First-principles data

We ran MACE-MPA-0 (machine-learned potential) on cubic HfScIr$_{2}$ (Fm-3m) and found that its average volume per atom is 17.3 Å3/atom.
We ran hybrid DFT (HSE06) on rhombohedral Mg$_{3}$Sc$_{2}$O$_{6}$ (R3m) and found that its average volume per atom is 12.1 Å3/atom.
We ran hybrid DFT (HSE06) on cubic Li$_{2}$CaGe (Fm-3m) and found that its average volume per atom is 18.0 Å3/atom.
When rhombohedral ordered Ge$_{0.8125}$Sn$_{0.1875}$ (R3m) is calculated with DFT (r2SCAN), the average volume per atom is 25.1 Å3/atom.
When tetragonal ordered GeS$_{0.25}$Se$_{0.75}$ (P4/mmm) is calculated with DFT-PBEsol, the average volume per atom is 20.9 Å3/atom.
When orthorhombic ordered Ga$_{0.2}$Al$_{0.8}$As$_{0.2}$Sb$_{0.8}$ (Imm2) (pressure: 2 GPa) is calculated with DFT-PBEsol, the average volume per atom is 27.0 Å3/atom.
We ran vdW-DF3-opt2 on T′-type La326 and found that its average volume per atom is 13.7 Å3/atom. As measured, it has a volume of 13.83 Å³/atom (298 K, diffraction).
When tetragonal Cd$_{2}$TeSO$_{8}$ (P-4m2) is calculated with SevenNet-l3i5 (machine-learned potential), the average volume per atom is 28.2 Å3/atom.
When Y2NiPdAs2 (Pmc21) (+1.6% uniaxial strain along [010]) is calculated with PET-OMAD-S (machine-learned potential), the average volume per atom is 18.8 Å3/atom.
We ran DFT (LDA) on trigonal PdNi$_{3}$Au$_{3}$In$_{5}$ (P3m1) and found that its average volume per atom is 18.1 Å3/atom.
We ran vdW-DF3-opt2 on rhombohedral Au$_{2}$NbSe (R-3m) and found that its average volume per atom is 20.6 Å3/atom.
We ran TM on trigonal In$_{3}$AlNAs$_{3}$ (P3m1) ((0001)-plane biaxial strain: +1.2%) and found that its average volume per atom is 23.6 Å3/atom.
When rhombohedral Pb$_{3}$CdTe$_{4}$ (R-3m) is calculated with hybrid DFT (HSE06), the average volume per atom is 32.8 Å3/atom.
We ran DFT-PBEsol on orthorhombic BiNbO$_{4}$ (bismuth niobate) (Cmc2$_{1}$) and found that its average volume per atom is 13.7 Å3/atom. Measurements on BiNbO4 (P-1) find a volume of 13.55 Å³/atom (diffraction).
We ran r²SCAN+rVV10 on InSc3STe5 (Cm) and found that its average volume per atom is 30.0 Å3/atom.
When cubic BaSrNiSbO$_{6}$ (F-43m) ((001)-plane biaxial strain: +1%) is calculated with PET-MAD-S 1.6 (machine-learned potential), the average volume per atom is 12.7 Å3/atom.
We ran r²SCAN+rVV10 on orthorhombic MgTi$_{3}$Ir$_{2}$NiIn$_{2}$ (Amm2) and found that its average volume per atom is 16.1 Å3/atom.
We ran r²SCAN+SOC on Cd2YPt (Cmcm) and found that its average volume per atom is 21.7 Å3/atom.
When tetragonal Zr$_{6}$In$_{2}$N (P4/mmm) is calculated with PET-OMat-S (machine-learned potential), the average volume per atom is 20.3 Å3/atom.
When trigonal ordered ZrSe$_{1.6}$Te$_{0.4}$ (P3m1) is calculated with r²SCAN+rVV10, the average volume per atom is 26.8 Å3/atom.
We ran DFT-PBEsol on rhombohedral HgIn$_{4}$As$_{4}$Te (R3m) and found that its average volume per atom is 29.4 Å3/atom.
When Mn4NiIn5 (P4/mmm) is calculated with PET-OMat-S (machine-learned potential), the average volume per atom is 17.1 Å3/atom.
When rhombohedral Pt$_{2}$CuAl$_{4}$ (R-3m) is calculated with DFT-PBEsol, the average volume per atom is 15.1 Å3/atom.
When orthorhombic CoAl$_{2}$ (Fddd) is calculated with DFT-PBEsol, the average volume per atom is 13.5 Å3/atom.